First-principles data

Q: What does rev-vdW-DF2 give for AsS [P63/mmc] (at 4.5 GPa)?
A: The electronic density of states near the Fermi level (within about 0.2 eV) is 0.454 states/eV per atom and the enthalpy relative to the C2/c phase is 240.1 meV atom⁻¹.

Q: What does r²SCAN give for Ga2IrNb5 [I4/mmm]?
A: The cell volume per atom is 16.7 Å^3/atom.

Q: What does DFT-LDA give for AgAlCu2 [P4/mmm]?
A: The electronic density of states near the Fermi level (within about 0.2 eV) is 0.283 states/eV per atom and the average Fermi velocity is 10.77 10⁵ m/s.

Q: What does HSE give for Ca2TaCo4Si3 [P-4m2]?
A: The formation energy per atom is -0.21 eV/atom.

Q: What does HSE give for thortveitite-type manganese(II) pyrovanadate (-2.4% biaxial strain parallel to (001), zero out-of-plane strain)?
A: The calculated energy band gap is 2.28 eV.
Measurements on unstrained Mn2V2O7 (beta, monoclinic thortveitite-like, C2/m) find a band gap of 1.75 eV (powder, UV-vis diffuse reflectance).

Task: estimate the HSE result for AgAl5IrY [C2/m] (-1% uniaxial deformation along [010]).
Answer: electronic density of states near the Fermi level (within about 0.4 eV) 0.278 states/eV per atom, strain energy E_s 0.656 meV atom⁻¹ and uniaxial stress (tension positive) -1.316 GPa

Q: What does MVS give for ZnInN [P4/nmm]?
A: The electronic density of states near the Fermi level (within about 0.2 eV) is 0.323 states/eV per atom.

Q: What does AM05 give for Ti2NiLi5 [I4/mmm] (remark: doubtful: it includes the strain energy of another functional's geometry)?
A: The formation energy per atom is 0.30 eV/atom.

Q: What does vdW-DF2 give for wolframite InTaO4 [P2/c] (-3% uniaxial strain along [100]) (remark: doubtful)?
A: The harmonic average of the effective mass of holes over crystal directions is 2.272 m_e.

Q: What does GGA-PBEsol give for Pd4RhSc5 [P4/mmm] ((100) plane strained biaxially by +2%)?
A: The electronic density of states near the Fermi level (within about 0.2 eV) is 0.661 states/eV per atom and the average in-plane stress (tensile positive) is 3.578 GPa.

Q: What does r²SCAN give for C3Nb4Si MAX phase?
A: The electronic density of states near the Fermi level (within about 0.4 eV) is 0.428 states/eV per atom.

Q: What does r²SCAN give for Ga2STe2 [Imm2] ((100) plane strained biaxially by +1.5%)?
A: The harmonic average of the effective mass of holes over crystal directions is 0.445 m_e, the strain energy E_s is 2.526 meV atom⁻¹ and the average in-plane stress (tensile positive) is 1.001 GPa.

Task: estimate the PBEsol+DMFT result for CuHfRu2 [P4/mmm] (at 8 GPa).
Answer: calculated energy band gap 0.00 eV

Q: What does GGA-PBEsol give for YLiO2 [P63/mmc]?
A: The harmonic average of the effective mass of holes over crystal directions is 1.320 m_e, the C11 is 190.9 GPa, the C12 is 62.27 GPa, the C13 is 48.18 GPa and the C33 is 226.2 GPa.

Task: estimate the r²SCAN result for HfZn4Zr [Immm].
Answer: electronic density of states near the Fermi level (within about 0.2 eV) 0.602 states/eV per atom

Q: What does r²SCAN give for Pb2SnSrTe4 [P4/mmm]?
A: The cell volume per atom is 35.2 Å^3/atom.